{"formula": "HfNiCuAl", "sg": "F-43m, #216", "xc": "MACE-MPA-0 (machine-learned potential)", "volume [Å3/atom]": 14.5}
{"formula": "MgCd2Te3", "sg": "Cmc21, #36", "xc": "r²SCAN", "ΔH_f [eV per atom]": -0.73}
{"formula": "In4Al3As2P5", "sg": "R3m, #160", "xc": "HSE06", "remark": "doubtful", "electron effective mass m* [m_0]": 0.12}
{"formula": "ordered MoS1.5Te0.5", "sg": "Pm, #6", "xc": "rev-vdW-DF2", "ΔH_f [eV per atom]": -0.82}
{"formula": "Ag3Co", "sg": "I4/mmm", "xc": "r²SCAN", "remark": "not the ground state", "net magnetic moment μ [μ_B/atom]": 0.50}
{"formula": "ScZrS", "sg": "P4/nmm, #129", "xc": "r²SCAN", "remark": "doubtful: the cell may not be fully relaxed", "unit-cell edge length c [angstrom]": 9.230}
{"formula": "K2HgBrCl3", "sg": "Cm", "xc": "r²SCAN", "remark": "doubtful", "direction-averaged hole mass m_h (harmonic mean) [m_0]": 1.486}
{"formula": "Ba4Cd2BiAsSb2", "sg": "Pm", "xc": "PBEsol", "ΔH_f [eV per atom]": -0.83}
{"formula": "Ti2CuAl3", "sg": "R-3m, #166", "case": "+0.75% equibiaxial strain in (11-20)", "xc": "PBEsol", "remark": "without LO-TO splitting", "highest optical phonon frequency at Γ [cm^-1]": 536}
{"formula": "Na2Ga2OSe3", "sg": "C2, #5", "xc": "PBEsol", "remark": "without LO-TO splitting", "highest optical phonon frequency at Γ [cm^-1]": 602}
{"formula": "ordered CaGe2As0.5P1.5", "sg": "Pm, #6", "case": "[010]–[001] shear strain: +4.5%", "xc": "r2SCAN+rVV10", "mean NN distance [angstrom]": 2.557, "shortest Ca–neighbor distance in the first coordination shell [angstrom]": 2.821, "largest Ca–ligand distance in the first coordination shell [angstrom]": 3.016}
{"formula": "CdHgSTe", "sg": "Cm", "xc": "Stillinger-Weber (force field)", "volume [Å3/atom]": 29.1}
{"formula": "Lu2PdZnO6", "sg": "R-3, #148", "xc": "PBEsol", "ΔH_f [eV per atom]": -2.16}
{"formula": "ZrSn2S4Se2", "sg": "P3m1, #156", "case": "at 3 GPa", "xc": "rVV10", "remark": "without LO-TO splitting", "highest optical phonon frequency at Γ [cm^-1]": 334}
{"formula": "ordered ZnS0.25Se0.75", "sg": "P3m1, #156", "xc": "PET-OMAD-S (machine-learned potential)", "volume [Å3/atom]": 21.6}
{"formula": "Ga4AlN2As3", "sg": "R3m, #160", "case": "under biaxial strain of +1% in the (0001) plane, other dimensions fixed", "xc": "PET-OMat-S (machine-learned potential)", "E_strained − E_unstrained [meV/atom]": 1.962, "average of the two in-plane principal stresses (tension taken as positive) [GPa]": 1.645}
{"formula": "ordered Ba1.5Sr0.5Ag2Se3", "sg": "Cm, #8", "case": "-1% equibiaxial strain in (100)", "xc": "PBEsol", "lowest Γ-point phonon frequency excluding acoustic modes (imaginary reported as negative) [cm^-1]": 39.54}
{"formula": "Al4N3P", "sg": "P-43m, #215", "case": "at 4 GPa", "xc": "r2SCAN+D3(BJ)", "remark": "doubtful: the gap is so narrow that the bands may be crossed or inverted", "calculated electronic band gap [eV]": 0.14}
{"formula": "Al3P2As", "sg": "I-4m2, #119", "xc": "PBEsol", "volume [Å3/atom]": 21.2}
{"formula": "Cs2RbSbF6", "sg": "R3, #146", "xc": "HSE06", "remark": "doubtful: it includes the strain energy of another functional's geometry", "ΔH_mix relative to Rb3SbF6 (R3) and Cs3SbF6 (R3) [meV/atom]": -2.868}
{"formula": "TiHfTaGe6", "sg": "P2, #3", "case": "at 4.5 GPa", "xc": "HSE06", "volume [Å3/atom]": 15.9}
{"formula": "SrHgSn", "sg": "P63mc", "case": "+2% uniaxial strain along [0001]", "xc": "r²SCAN", "lattice parameter a [angstrom]": 4.908, "unit-cell edge length c [angstrom]": 8.524, "density [g/cm3]": 7.600, "mean NN distance [angstrom]": 3.047, "shortest Sr–neighbor distance in the first coordination shell [angstrom]": 3.347, "largest Sr–ligand distance in the first coordination shell [angstrom]": 4.262}
{"formula": "NaTlS", "sg": "P3m1, #156", "xc": "N12", "volume [Å3/atom]": 27.6}
{"formula": "Sc2NbZn", "sg": "P4/mmm, #123", "xc": "MACE-MPA-0 (machine-learned potential)", "bulk modulus K [GPa]": 84}
{"formula": "CsInSe", "sg": "Cmcm, #63", "xc": "BEEF-vdW", "volume [Å3/atom]": 40.1}
{"formula": "NaBiF4", "sg": "I41/amd, #141", "xc": "r²SCAN", "density [g/cm3]": 6.003, "mean NN distance [angstrom]": 2.380, "lattice parameter a [angstrom]": 5.546, "unit-cell edge length c [angstrom]": 11.08, "mean Na-site bond distance (CN = 8) [angstrom]": 2.433}
{"formula": "GaAl2N3", "sg": "Imm2, #44", "case": "at 20 GPa", "xc": "PBEsol", "volume [Å3/atom]": 9.9}
{"formula": "Mg2Cu3S4Te", "sg": "R3m, #160", "case": "-3% uniaxial strain parallel to [0001]", "xc": "r²SCAN", "lowest Γ-point phonon frequency excluding acoustic modes (imaginary reported as negative) [cm^-1]": 12.79}
{"formula": "ordered Cd0.2Hg0.2Zn0.6S0.6Te0.4", "sg": "Cm, #8", "xc": "mBEEF", "remark": "doubtful: it includes the strain energy of another functional's geometry", "ΔH_f [eV per atom]": -0.57}
{"formula": "SrCuO2", "sg": "Cmcm, #63", "case": "at 2.5 GPa", "xc": "r2SCAN+SOC", "calculated electronic band gap [eV]": 0.00, "observed": "SrCuO2 (Cmcm) at ambient pressure: band gap = 1.42 eV (single crystal, 300 K, polarized absorption)"}
{"formula": "LaLuAg2Cu2Zn6", "sg": "Imm2, #44", "case": "-1.6% equibiaxial strain in (010)", "xc": "SevenNet-l3i5 (machine-learned potential)", "volume [Å3/atom]": 17.6}
{"formula": "Ta2V3", "sg": "Fmmm", "case": "at 8 GPa", "xc": "PBEsol", "DOS near E_F (about ±0.2 eV) [states/eV per atom]": 1.286}